Simulation summary

When PbSi5C6 [P3m1, #156] is calculated with GFN1-xTB (tight binding), the calculated widest gap near the Fermi level is 1.545 eV and the calculated gap between filled and empty levels is 1.545 eV.
We ran RPBE on sulfur replacing chlorine (S_Cl) in Sr2H2ClBr [P4mm, #99] (1 in 4) and found that its calculated widest gap near the Fermi level is 2.906 eV and its calculated gap between filled and empty levels is 0.064 eV.
We ran PBE+D3(BJ) on Zn substituting for Hg in cinnabar (HgS) [P3221] (1 in 12) and found that its calculated widest gap near the Fermi level is 1.101 eV and its calculated gap between filled and empty levels is 1.101 eV. In experiments on undoped HgS (hexagonal, P3121), the band gap is 2.0 eV (300 K).
When 2H-molybdenum diselenide [P6_3/mmc, #194] is calculated with DFT-HSE06, the calculated widest gap near the Fermi level is 1.227 eV and the calculated gap between filled and empty levels is 1.227 eV. In the lab, MoSe2 (P63/mmc) shows a band gap of 1.09 eV (2H).
When ordered In0.5Al0.5N [P3m1, #156] is calculated with HSE06@PBE, the calculated widest gap near the Fermi level is 2.058 eV and the calculated gap between filled and empty levels is 2.058 eV. When In0.5Al0.5N (alloy, wurtzite, P63mc) is measured, the optical gap is 2.56 eV (film, sputtered on sapphire, degenerate n-type 10^20-10^21 cm-3, Burstein-Moss shifted).
When zinc replacing silver (Zn_Ag) in ordered AgCl0.5Br0.5 [R-3m, #166] (under -1.5% of biaxial strain in the (0001) plane ({111} on the underlying cubic axes), 25% Zn) is calculated with HSE06+D3(BJ), the calculated widest gap near the Fermi level is 1.129 eV and the calculated gap between filled and empty levels is 0.000 eV.
When a neutral indium-on-phosphorus antisite (In_P) in ordered Al0.25In0.75P [P-43m, #215] (32-atom cell) is calculated with DFT-HSE06 (remark: doubtful), the calculated widest gap near the Fermi level is 0.307 eV. When Al0.25In0.75P (alloy, P63mc) is measured, the band gap is 2.05 eV (nanostructure, 300 K, cathodoluminescence).
We ran DFT-HSE06 on hafnium replacing titanium (Hf_Ti) in TiSiO4 (titanium orthosilicate) [C2, #5] (1 in 6) and found that its calculated widest gap near the Fermi level is 5.733 eV and its calculated gap between filled and empty levels is 5.733 eV.